orthorhombic PtSi in Pnma, (010) face, 3.6 Å film; DFT-r2SCAN (remark: doubtful: it includes the strain energy of another functional's geometry); surface energy 1.22 J/m^2
hexagonal InBi in P63/mmc; DFT-PBE (remark: doubtful); ⟨v_F⟩ 8.177 10⁵ m/s
monoclinic In3GaAl4 in Pm; DFT-PBEsol; mean bond length at the Ga site for 12-fold coordination 3.065 Å; mean bond length at the In site for 12-fold coordination 3.117 Å
GeSe2 in P-3m1; DFT (LDA) (remark: doubtful); D(E) averaged from about 0.4 eV below to about 0.4 eV above E_F 0.330 states/eV per atom
rhombohedral ZnGeN2 in R3m; DFT-PBE (remark: without LO-TO splitting); maximum zone-center phonon frequency (no LO-TO splitting) 759 cm-1 [observed: ZnGeN2 (Pna21): highest zone-centre phonon = 785.9 cm⁻¹ (single crystal, polarized micro-Raman)]
monoclinic Mg3ZnCd2Te6 in Cm, (010) face, 13.6 Å film; DFT-r2SCAN; electron affinity χ 3.51 eV
tetragonal NaGa4 in I4/mmm, Cd-for-Na substitution, 1 in 5; DFT-PBEsol; energy of substitution 1.14 eV
WPCl, freestanding sheet; DFT (LDA) (remark: doubtful); electron affinity χ 5.76 eV